crystal, space group, system, expt., theory, remark, result
monoclinic ordered Sc0.8Al0.2N, C2/m, +3% biaxial strain parallel to (010), -, PBE, doubtful: the gap is so narrow that the bands may be inverted, hole eff. mass (directional harmonic avg.) 0.434 m0
beta-tridymite SiO2, P63/mmc, +1.2% uniaxial strain along [11-20], unstrained SiO2 (P63/mmc): volume = 15.23 Å³/atom (diffraction), PBEsol, -, mean atomic volume 17.5 Å³ per atom
monoclinic ordered YSc0.5Ga0.5N2, P2/m, -, -, GW (G0W0 from PBE), -, theoretical E_g 1.06 eV
full-Heusler VFe2Al, -, -2% biaxial strain parallel to (110), -, SevenNet-l3i5 (machine-learned potential), without LO-TO splitting, maximum zone-center phonon frequency (no LO-TO splitting) 392 cm^-1
cubic K2AgLuCl6, Fm-3m, -, -, PBE, -, mean atomic volume 29.6 Å³ per atom
hexagonal VSeTe, P-6m2, -, -, PBEsol, -, magnetization M 0.26 μB per atom
cubic MoIrSi, F-43m, -, -, LDA, -, mean atomic volume 16.0 Å³ per atom
monoclinic Mn3Ga, Pm, -, "Mn3Ga (D022, I4/mmm): saturation moment per atom = 0.26 μB", r²SCAN, -, magnetization M 0.00 μB per atom
monoclinic ordered Zr0.5Ti0.5O2, Pc, "-3.6% (010) biaxial strain, out-of-plane dimension fixed", -, LDA, -, mean nearest-neighbour (NN) spacing 1.868 Å; shortest Zr–X distance (X in the first shell) 2.002 Å; maximum first-shell Zr–neighbour separation r_max 2.128 Å
orthorhombic PdNi3Si4, Amm2, -, -, LDA, -, density of electronic states g(E) within roughly 0.2 eV on either side of the Fermi level 0.275 states/eV per atom
diamond cubic Si, Fd-3m, -, "shear modulus = 64 GPa (300 K), Young's modulus = 160 GPa (diamond), C11 = 165.6 GPa (cubic, single crystal), C12 = 63.9 GPa (diamond cubic, single crystal, 300 K, picosecond acoustics phonon imaging), C44 = 80 GPa (cubic, single crystal, 298 K, adiabatic)", r²SCAN, -, arithmetic mean of the Voigt and Reuss shear moduli 69.35 GPa; isotropic Young's modulus in the Voigt–Reuss–Hill (VRH) scheme 168.1 GPa; elastic modulus C11 168.6 GPa; elastic modulus C12 61.63 GPa; elastic modulus C44 82.53 GPa
orthorhombic Ba2SrHfTi2O9, Cmmm, -, -, PBE+rVV10L, -, theoretical E_g 2.09 eV
PdSO, R3m, -, -, PBE+D3(BJ), doubtful, low-frequency dielectric constant 18.5
hexagonal close-packed Al, -, relaxed from hcp, -, PBEsol, doubtful, average Fermi velocity 14.65 10⁵ m/s
AlBNP, P-6m2, -, -, PBE+D3(BJ), -, mean atomic volume 14.0 Å³ per atom
rhombohedral ordered Ga0.5Al0.5P, R3m, -, -, r²SCAN, doubtful: it includes the strain energy of another functional's geometry, ΔE_f -0.63 eV atom⁻¹
trigonal NbMoSe3Te, P3m1, "+1.6% (0001) biaxial strain, out-of-plane dimension fixed", -, PBE+D3(BJ), -, theoretical E_g 0.00 eV
trigonal Ti3Ta3Al2C4, P3m1, -, -, WC, doubtful: it includes the strain energy of another functional's geometry, ΔE_f -0.78 eV atom⁻¹
orthorhombic PtSi, Pnma, -, -, PBE, -, density of electronic states g(E) within roughly 0.2 eV on either side of the Fermi level 0.238 states/eV per atom; arithmetic mean of the Voigt and Reuss shear moduli 67.35 GPa; isotropic Young's modulus in the Voigt–Reuss–Hill (VRH) scheme 178.8 GPa
orthorhombic CoSnH3, Cmcm, +3% axial strain in the [001] direction, -, PBE+D3(BJ), -, maximum first-shell H–neighbour separation r_max 1.613 Å; mean strain normal to the load axis -0.489 %
trigonal ordered InP0.5Sb0.5, P3m1, -, -, B3LYP, "doubtful: the k-mesh, or the interpolation on it, may be too coarse", theoretical E_g 0.53 eV
monoclinic AgAlTe2, Pm, +1.5% axial strain in the [100] direction, -, PBEsol, -, lattice parameter along the a axis 7.519 Å; b 7.795 Å; c lattice constant 7.378 Å; mass density 5.996 g/cm3; mean nearest-neighbour (NN) spacing 2.704 Å; shortest Te–X distance (X in the first shell) 2.727 Å
monoclinic ordered Sn0.75Ge0.25O, Cm, +1% axial strain in the [001] direction, -, rev-vdW-DF2, -, lattice parameter along the a axis 5.353 Å; b 5.353 Å; c lattice constant 9.555 Å; mass density 5.976 g/cm3; mean nearest-neighbour (NN) spacing 2.187 Å; shortest O–X distance (X in the first shell) 2.115 Å
tetragonal Cr3P, I-4, "+1.5% (001) biaxial strain, out-of-plane dimension fixed", -, MACE-MPA-0 (machine-learned potential), doubtful, elastic strain energy 6.707 meV atom⁻¹; average of the two in-plane principal stresses (tension taken as positive) 6.050 GPa
rhombohedral ordered Cd0.6Hg0.4S0.6Se0.4, R3m, -1.5% biaxial strain parallel to (0001), -, HSE06+D3(BJ), -, theoretical E_g 0.61 eV
trigonal ordered Cd0.5Zn0.5S, P3m1, -, -, B3LYP, -, theoretical E_g 2.75 eV
trigonal ordered MoS1.25Se0.75, P3m1, -1.2% biaxial strain parallel to (0001), -, PBE+D3(BJ), -, strain component in the direction normal to (0001) 0.451 %
orthorhombic PdNiGe2, Pmn21, "under uniaxial strain of +1% in the [100] direction, other dimensions fixed", -, PBE, -, "density of electronic states g(E) within roughly 0.2 eV on either side of the Fermi level 0.294 states/eV per atom; elastic strain energy 0.653 meV atom⁻¹; σ (uniaxial, tension positive) 1.425 GPa"
Mo2S2SeTe, P3m1, "-3% biaxial strain in the (0001) plane, other dimensions held", -, GW (G0W0 from PBE), -, theoretical E_g 0.83 eV
BaSrHf2O6, P4/mmm, -, -, PBEsol, -, mean atomic volume 14.0 Å³ per atom
hexagonal NbWTe4, P-6m2, -, -, PBE, -, density of electronic states g(E) within roughly 0.2 eV on either side of the Fermi level 0.539 states/eV per atom
Ni3Cu3Sn2, Pmm2, -1.2% biaxial strain in the (001) plane, -, LDA, -, lattice parameter along the a axis 4.144 Å; b 5.230 Å; c lattice constant 4.627 Å; mass density 10.00 g/cm3; mean nearest-neighbour (NN) spacing 2.530 Å; shortest Ni–X distance (X in the first shell) 2.528 Å